Calculated properties

Fe3PtSeTe3 in P3m1 by SevenNet-0 (machine-learned potential) → volume 19 Å³ per atom
VSSe, sheet, +1% biaxial strain in its plane by PBEsol → density of states within about 0.2 eV of the Fermi level 0.664 states/eV per atom, spin polarisation near the Fermi level -6.60 %, largest spin moment on one atom 0.334 μB, energy relative to the unstrained cell 1.774 meV/atom, mean in-plane stress, positive in tension 0.996 N/m
TiZrO4 in #119, biaxial ε∥ = +1.5%, (001) plane by AM05 → energy relative to the unstrained cell 4.657 meV/atom, mean in-plane stress, positive in tension 3.809 GPa
CoCdTe2 in #8 by PBEsol → density of states within about 0.4 eV of the Fermi level 0.860 states/eV per atom, largest spin moment on one atom 1.526 μB
Se in Pmma, +1.2% biaxial strain in the (100) plane by vdW-DF2 → volume 27 Å³ per atom [observed: unstrained Se (P21/c): volume = 30.13 Å³/atom (diffraction)]
FeMn3Si4 in #146, +1.5% shear deformation between [1-100] and [11-20] by PBEsol → mean distance to the nearest neighbour 2.258 Å, shortest distance from Si to its first shell of neighbours 2.244 Å, longest distance from Si to its first shell of neighbours 2.788 Å
Al3As2Sb in #21 by SevenNet-l3i5 (machine-learned potential) → volume 26 Å³ per atom
AlGa3O6 in #146 by LDA → hole mass (harmonic mean over directions) 1.424 m_e